DFT results

r2SCAN+rVV10 run on Sb₄O₅Br₂ (P2₁/c, monoclinic) finished: mean atomic volume = 20.5 Å3/atom [measured: volume = 20.61 Å³/atom (293 K, diffraction)]
self-consistent phonons (a learned potential corrected by r2SCAN, on DFT's structure as the potential relaxed it when warm) run on Ag₂CuSbO₄ (P1, triclinic) finished: vibrational free energy at 300 K from SCPH with an r2SCAN-corrected potential = -7.2 meV atom⁻¹, V(300 K) from SCPH with an ML potential corrected to r²SCAN = 14.78 Å3/atom, SCPH anharmonicity parameter σ at T = 300 K with an interatomic potential corrected to the r2SCAN level = 0.308